Computed values

With GFN1-xTB (tight binding), we obtain for ordered PbS0.25Te0.75 in R-3m (biaxially strained by +1.5% in the (0001) plane) an energy relative to the unstrained cell of 3.128 meV/atom and a mean in-plane stress, positive in tension of 1.185 GPa.
As measured, CH4N2S (Pnma) has a volume of 11.27 Å³/atom (diffraction). Calculations on thiourea (CH4N2S) in Pnma with rVV10 yield a volume of 10.5 Å³ per atom.
Calculations on Mn2YLaCSi2 in Cm with PET-OMat-S (machine-learned potential) yield a shear modulus (Hill average) of 59.13 GPa, a Young's modulus (Hill average) of 147.7 GPa, a Poisson's ratio (Hill average) of 0.249, a longitudinal speed of sound in a polycrystal of 5.582 km/s, a transverse speed of sound in a polycrystal of 3.228 km/s and an elastic Debye temperature of 415.2 K.
Calculations on intermetallic Li8Sn in I4/mmm with DFT (LDA) yield a density of states within about 0.2 eV of the Fermi level of 0.365 states/eV per atom.
With r²SCAN+D3(BJ), we obtain for C6H2F4O2 in P2_1/c (biaxially strained by +2% in the (010) plane) a lattice constant a of 6.675 Å, a lattice constant b of 4.592 Å, a lattice constant c of 10.17 Å, a density of 2.052 g/cm³, a mean distance to the nearest neighbour of 1.239 Å and a shortest distance from F to its first shell of neighbours of 1.338 Å.
With DFT-r2SCAN, we obtain for intermetallic RuPt6Ni in P4/mmm (using the RuIr6Ni cell parameters) an elastic Debye temperature of 345.1 K.
Experimentally, MnF3 (monoclinic, C2/c) has an ordered moment of 4 μB (for Mn, 4.2 K). Calculations on MnF3 (manganese fluoride) in C2/c (↑↑↓↓ spin order) with DFT-r2SCAN yield a largest spin moment on one atom of 3.744 μB and an energy relative to the parallel start of 106.6 meV per Mn atom.
Calculations on Ge2Sn4Se5Te in P3m1 with DFT-PBEsol yield a lattice constant a of 4.143 Å, a lattice constant c of 20.48 Å, a density of 6.233 g/cm³ and a mean distance to the nearest neighbour of 2.868 Å.
Calculations on Mn3SiTe4 in I-42m with DFT-HSE06 (remark: not the ground state) yield a density of states within about 0.2 eV of the Fermi level of 0.331 states/eV per atom, a spin polarisation near the Fermi level of 0.66 % and a largest spin moment on one atom of 4.416 μB.
Calculations on BaSn2Te3 in P-3m1 (-1.2% uniaxial strain along [0001]) with PET-OMat-S (machine-learned potential) yield an energy relative to the unstrained cell of 0.489 meV/atom and a uniaxial stress, positive in tension of -0.358 GPa.
Calculations on intermetallic SrInSn4 in Immm with DFT-r2SCAN yield a volume of 29.5 Å³ per atom.
With DFT-PBEsol, we obtain for Ba2Ca2Hg2AsPBi2 in Cm a volume of 30.0 Å³ per atom.
Calculations on Cd5Zn2Se7 (cadmium zinc selenide) in R3m (biaxially strained by +1% in the (0001) plane) with Stillinger-Weber (force field) yield a volume of 26.5 Å³ per atom.
With r²SCAN+D3(BJ), we obtain for KrF3 in P2_1/c (P = 0.5 GPa) (remark: without LO-TO splitting) a highest zone-center phonon frequency of 584 cm⁻¹.
With SCAN, we obtain for GeSe in P6_3/mmc (P = 2 GPa) (remark: doubtful: it includes the strain energy of another functional's geometry) an enthalpy relative to the rocksalt structure of 89.77 meV/atom.
Calculations on KAuS2 (potassium gold sulfide) in Cmcm with DFT-HSE06 yield a formation energy of -0.60 eV per atom.
With optPBE-vdW, we obtain for Sr6AsP2At3 in C2/c (remark: doubtful) a mean electron effective mass of 0.19 electron masses.
Calculations on Ni5GaSe2 (nickel gallium selenide) in I4/mmm (-3% equibiaxial strain in (001), other strain components zero) with r²SCAN+rVV10 yield a mean distance to the nearest neighbour of 2.326 Å, a shortest distance from Ga to its first shell of neighbours of 2.434 Å and a longest distance from Ga to its first shell of neighbours of 2.497 Å.
Calculations on Sc5GeSeS4 in C2/m (+3.6% biaxial strain in the (010) plane, other dimensions held) with DFT-HSE06 yield a density of states within about 0.4 eV of the Fermi level of 0.204 states/eV per atom, an energy relative to the unstrained cell of 29.07 meV/atom and a mean in-plane stress, positive in tension of 5.839 GPa.
Calculations on beta1-Ni3Si (biaxially strained by -2% in the (110) plane) with DFT-r2SCAN yield a density of states within about 0.2 eV of the Fermi level of 0.528 states/eV per atom, a mean Fermi velocity of 1.632 10⁵ m/s, an energy relative to the unstrained cell of 12.30 meV/atom and a mean in-plane stress, positive in tension of -9.654 GPa.
With DFT-r2SCAN, we obtain for Cd3MgSe2Te2 in P3m1 a lattice constant a of 4.473 Å, a lattice constant c of 14.60 Å, a density of 5.085 g/cm³ and a mean distance to the nearest neighbour of 2.708 Å.
Calculations on intermetallic MnRhAu in P4/nmm with DFT-r2SCAN yield a calculated band gap of 0.00 eV.
Experiment gives unstrained SiC (4H, P63mc) a hole mass of 1 m_e (300 K). Calculations on 4H-SiC (shear strain of +1.5% between the [1-100] and [11-20] directions) with TASK yield a hole mass (harmonic mean over directions) of 0.698 m_e.
Calculations on C18H4I4N4S4 in P-1 (P = 2 GPa) with r²SCAN+D3(BJ) yield a hole mass (harmonic mean over directions) of 2.158 m_e.